Compound, Symmetry, System, Functional, Remark, Largest single-site spin moment (m_max) [Bohr magnetons], lab value
tetragonal cesium copper carbide (CsCuC2), P42/mmc, "point defect V_Cu^0, 32-atom cell", r2SCAN+D3(BJ)-ATM, "doubtful: differences from other cells or methods may come from unequal k-meshes, smearings or other settings", 0.147, -
FeVO4, Imma, -, r2SCAN+rVV10, -, 3.968, "FeVO4 (P-1): ordered moment = 4.51 μB (for Fe, the largest of three sites, along the ellipse's major axis, at 2 K, by neutron diffraction)"
rhombohedral lanthanum iron tin oxide (La2FeSnO6), R-3, "(11-20) slab, 8.7 Å film", r2SCAN+rVV10, not the ground state, 3.878, -
trigonal yttrium zinc iron oxide (YZnFeO6), P312, -, r2SCAN-L, -, 2.180, -
cubic intermetallic TiMnIrSn(110), F-43m, 4.4 Å film, HSE06, doubtful, 4.139, -
elpasolite Cs2KCuF6, -, -, LDA, -, 1.032, -
monoclinic lanthanum copper fluoride (LaCu2F6), C2/m, "(110) slab, 3.7 Å film", HISS, -, 0.436, -
monoclinic MnPtSe2S2, P2/m, -, LDA, not the ground state, 2.791, -